Calculated properties

Crystal & Space group & Case & Functional & Result & experiment \\
\hline
cubic SrHF & F$\bar{4}$3m, no. 216 & biaxially strained by +1.5% in the (001) plane & PBEsol & density 3.645 g/cm^3; average distance from each atom to its closest neighbor 2.516 Å; minimum first-shell coordination distance d$_{min}$ of Sr 2.516 Å; longest Sr bond length in the first coordination shell 2.516 Å; strain perpendicular to the (001) plane -1.005 % & - \\
monoclinic PtAgCu$_2$ & C2/m, no. 12 & - & PBEsol & density 12.91 g/cm^3; average distance from each atom to its closest neighbor 2.619 Å; a 8.593 Å; cell length b 2.758 Å; c-axis length 4.749 Å; angle β between the conventional lattice vectors a and c 100.7 ° & - \\
orthorhombic ordered Ta$_{0.5}$Nb$_{0.5}$N & Imm2, no. 44 & - & LDA & density 11.93 g/cm^3; average distance from each atom to its closest neighbor 2.196 Å; a 2.873 Å; cell length b 2.874 Å; c-axis length 10.18 Å; average distance from the N site to its 6 nearest neighbors 2.209 Å & - \\
Ga2SeS & P-6m2 & P-6m2 order with 0% unlike pairs & PBE+D3(BJ) & density 4.507 g/cm^3; average distance from each atom to its closest neighbor 2.417 Å; a 3.695 Å; c-axis length 31.23 Å & - \\
tetragonal Ba$_2$PbSnO$_6$ & P4/mmm, no. 123 & - & PBE & density 7.404 g/cm^3; average distance from each atom to its closest neighbor 2.283 Å; a 4.272 Å; c-axis length 8.558 Å; average distance from the Pb site to its 5 nearest neighbors 2.153 Å & - \\
PtSTe & P63mc & - & PBE+D3(BJ) & density 9.570 g/cm^3; average distance from each atom to its closest neighbor 2.568 Å; a 3.619 Å; c-axis length 10.86 Å; average distance from the Pt site to its 6 nearest neighbors 2.594 Å & - \\
orthorhombic RuAsN & Pmn2$_1$, no. 31 & - & PBEsol & density 8.547 g/cm^3; average distance from each atom to its closest neighbor 1.968 Å; a 2.825 Å; cell length b 5.573 Å; c-axis length 4.689 Å; average distance from the N site to its 4 nearest neighbors 2.042 Å & - \\
trigonal CdSe & P3$_2$21, no. 154 & - & PBE+D3(BJ) & density 6.567 g/cm^3; a 4.127 Å & CdSe (hexagonal, P63mc): density = 5.68 g/cm³ (single crystal, 293 K) \\
monoclinic TaW$_4$Ge$_3$Si$_7$ & Cm, no. 8 & - & PBEsol & density 10.52 g/cm^3; average distance from each atom to its closest neighbor 2.616 Å; a 20.02 Å; cell length b 4.587 Å; c-axis length 4.605 Å; angle β between the conventional lattice vectors a and c 96.41 ° & - \\
rhombohedral PbSnO$_2$ & R3m, no. 160 & - & PBE & density 7.818 g/cm^3; average distance from each atom to its closest neighbor 2.227 Å; a 3.798 Å; c-axis length 18.26 Å; average distance from the Pb site to its 4 nearest neighbors 2.623 Å & - \\
hexagonal SrTiO$_3$ & P6$_3$/mmc, no. 194 & - & PBEsol & density 5.005 g/cm^3; average distance from each atom to its closest neighbor 2.074 Å; a 5.550 Å; c-axis length 13.69 Å; average distance from the Sr site to its 12 nearest neighbors 2.800 Å & SrTiO3 (isometric, Pm-3m): density = 5.13 g/cm³ (single crystal) \\
trigonal Al$_2$B$_2$N$_3$As & P3m1, no. 156 & - & PBE+D3(BJ) & density 3.932 g/cm^3; average distance from each atom to its closest neighbor 1.757 Å; a 2.752 Å; c-axis length 12.40 Å; mean first-shell distance at the As site 2.492 Å & - \\
tetragonal CdGeO$_2$ & P4/nmm, no. 129 & - & r2SCAN+rVV10 & density 6.309 g/cm^3; average distance from each atom to its closest neighbor 2.166 Å; a 3.905 Å; c-axis length 7.495 Å; average distance from the Ge site to its 4 nearest neighbors 2.158 Å & - \\
monoclinic TiTaAl$_6$ & C2/m, no. 12 & - & r2SCAN & density 5.191 g/cm^3; average distance from each atom to its closest neighbor 2.698 Å; a 9.369 Å; cell length b 3.823 Å; c-axis length 7.647 Å; angle β between the conventional lattice vectors a and c 114.1 ° & - \\
cubic HgTe & F$\bar{4}$3m, no. 216 & - & PBE & density 7.423 g/cm^3; average distance from each atom to its closest neighbor 2.878 Å; a 6.647 Å; average distance from the Hg site to its 4 nearest neighbors 2.878 Å & density = 8.07 g/cm³ (zincblende), a = 6.46 Å (sphalerite, 298 K) \\
trigonal ZrSi$_3$Ge$_4$ & P3m1, no. 156 & - & PBE & density 4.079 g/cm^3; average distance from each atom to its closest neighbor 2.455 Å; a 3.985 Å; c-axis length 13.80 Å; average distance from the Zr site to its 4 nearest neighbors 2.656 Å & - \\
trigonal MnMoP$_2$ & P$\bar{3}$m1, no. 164 & - & PBEsol & density 6.755 g/cm^3; average distance from each atom to its closest neighbor 2.327 Å; a 3.189 Å; c-axis length 5.939 Å; average distance from the Mo site to its 6 nearest neighbors 2.449 Å & - \\
monoclinic ordered Cs$_{0.75}$Rb$_{1.25}$O & Cm, no. 8 & Cm ordering, 42% unlike pairs & PBEsol & density 3.797 g/cm^3; average distance from each atom to its closest neighbor 2.740 Å; a 13.95 Å; cell length b 8.300 Å; c-axis length 8.079 Å; angle β between the conventional lattice vectors a and c 123.7 ° & - \\
Co2YSi2 & I4/mmm & - & PBE & density 5.955 g/cm^3; average distance from each atom to its closest neighbor 2.421 Å; a 3.877 Å; c-axis length 9.756 Å; average distance from the Y site to its 16 nearest neighbors 3.065 Å & a = 3.888, c = 9.734 Å (powder, X-ray diffraction) \\
In2B4N3P3 & Cm & - & PBEsol & density 4.826 g/cm^3; average distance from each atom to its closest neighbor 1.774 Å; a 11.97 Å; cell length b 2.876 Å; c-axis length 8.201 Å; angle β between the conventional lattice vectors a and c 96.33 ° & - \\
cubic MoCo$_2$Al & Fm$\bar{3}$m, no. 225 & - & LDA & density 8.377 g/cm^3; average distance from each atom to its closest neighbor 2.493 Å; a 5.758 Å; average distance from the Co site to its 8 nearest neighbors 2.493 Å & - \\
hexagonal Sc$_2$Ni$_2$N$_3$I$_3$ & P$\bar{6}$m2, no. 187 & - & PBE & density 5.446 g/cm^3; average distance from each atom to its closest neighbor 2.305 Å; a 3.848 Å; c-axis length 14.98 Å; mean first-shell distance at the I site 2.757 Å & - \\
hexagonal AlPbO$_2$ & P6$_3$/mmc, no. 194 & - & PBE & density 5.615 g/cm^3; average distance from each atom to its closest neighbor 1.927 Å; a 3.872 Å; c-axis length 12.13 Å; average distance from the Al site to its 2 nearest neighbors 1.703 Å & - \\
trigonal MgHg$_7$S$_6$Se$_2$ & P3m1, no. 156 & - & r2SCAN & density 6.958 g/cm^3; average distance from each atom to its closest neighbor 2.560 Å; a 4.219 Å; c-axis length 27.54 Å; average distance from the Hg site to its 4 nearest neighbors 2.598 Å & - \\
trigonal ordered SrBr$_{0.5}$I$_{1.5}$ & P3m1, no. 156 & - & PBE+D3(BJ) & density 4.150 g/cm^3; average distance from each atom to its closest neighbor 3.206 Å; a 4.696 Å; c-axis length 13.32 Å; average distance from the Sr site to its 6 nearest neighbors 3.224 Å & - \\
tetragonal RuPdSi$_4$ & P4/mmm, no. 123 & - & PBE & density 5.633 g/cm^3; average distance from each atom to its closest neighbor 2.462 Å; a 4.047 Å; c-axis length 5.758 Å; average distance from the Pd site to its 8 nearest neighbors 2.516 Å & - \\
MnFePd3Co3 & P2/m & - & PBEsol & density 10.05 g/cm^3; average distance from each atom to its closest neighbor 2.556 Å; a 5.216 Å; cell length b 3.667 Å; c-axis length 5.241 Å; angle β between the conventional lattice vectors a and c 91.26 ° & - \\
orthorhombic TiV & Pmmn, no. 59 & - & PBEsol & density 5.578 g/cm^3; average distance from each atom to its closest neighbor 2.572 Å; a 2.572 Å; cell length b 4.502 Å; c-axis length 5.081 Å; average distance from the V site to its 12 nearest neighbors 2.764 Å & - \\
orthorhombic ZnGeO$_2$ & Cmc2$_1$, no. 36 & - & rev-vdW-DF2 & density 5.927 g/cm^3; average distance from each atom to its closest neighbor 1.910 Å; a 4.299 Å; cell length b 4.757 Å; c-axis length 9.316 Å; average distance from the Zn site to its 4 nearest neighbors 2.143 Å & - \\
Ag2H2OTe & Pm & - & PBEsol & density 6.255 g/cm^3; average distance from each atom to its closest neighbor 1.622 Å; a 4.385 Å; cell length b 4.342 Å; c-axis length 5.098 Å; angle β between the conventional lattice vectors a and c 98.82 ° & - \\
bcc Rb & - & uniaxial strain ε = +2% along [001] & PBEsol & density 1.671 g/cm^3; average distance from each atom to its closest neighbor 4.797 Å; minimum first-shell coordination distance d$_{min}$ of Rb 4.797 Å; longest Rb bond length in the first coordination shell 4.797 Å; average Poisson strain -1.165 % & unstrained Rb (cubic, Im-3m): density = 1.53 g/cm³ \\
Sn3Si2 & R3m & - & PBE & density 4.629 g/cm^3; average distance from each atom to its closest neighbor 2.621 Å; a 4.355 Å; c-axis length 54.02 Å; average distance from the Sn site to its 4 nearest neighbors 2.747 Å & - \\